Computed values

KAsS2 (P212121) was studied in DFT-HSE06, where its calculated bandgap energy equals 2.67 eV.
monoclinic Pb2Hg3CrO8 (P2_1/c) was studied in DFT-HSE06, where its calculated bandgap energy equals 2.73 eV.
Within DD-r²SCANH, monoclinic NaSi (C2/c) is found to have a calculated bandgap energy of 2.00 eV.
Within DFT-HSE06, BaCu3InS4 (Ama2) is found to have a calculated bandgap energy of 2.03 eV. Measurements on it find a band gap of 2.02 eV (UV-vis diffuse reflectance).
Ba2CrNpO6 (P4/mbm) was studied in DFT-r2SCAN, where its calculated bandgap energy equals 0.70 eV.
Within r²SCAN+U, monoclinic Li5V3O8 (C2/m) is found to have a calculated bandgap energy of 0.99 eV.
Within rev-vdW-DF2, monoclinic BaPb2O3 (Cm) is found to have a calculated bandgap energy of 1.34 eV.
tetragonal Sr2GaNbO6 (I4/m) was studied in GW (G0W0@r²SCAN), where its calculated bandgap energy equals 5.42 eV. Experiment gives Sr2GaNbO6 (I4/m) a band gap of 3.8 eV (powder, diffuse reflectance).
Within DFT-r2SCAN, cubic MnPdHg8 (Pm-3m) is found to have a calculated bandgap energy of 0.00 eV.
orthorhombic HoAlO3 (Pnma) was studied in DFT-HSE06 (remark: 4f levels left out), where its calculated bandgap energy equals 7.65 eV.
Within GW (G0W0@r²SCAN), Hf7Ge3O20 (C2) (start: r²SCAN) is found to have a calculated bandgap energy of 6.34 eV.
Within DFT-r2SCAN, monoclinic Ba2B5O9Cl (Cc) is found to have a calculated bandgap energy of 5.49 eV. Measurements on Ba2B5O9Cl (Pnn2) find an optical gap of 6.56 eV (powder, 300 K, UV-vis-NIR diffuse reflectance).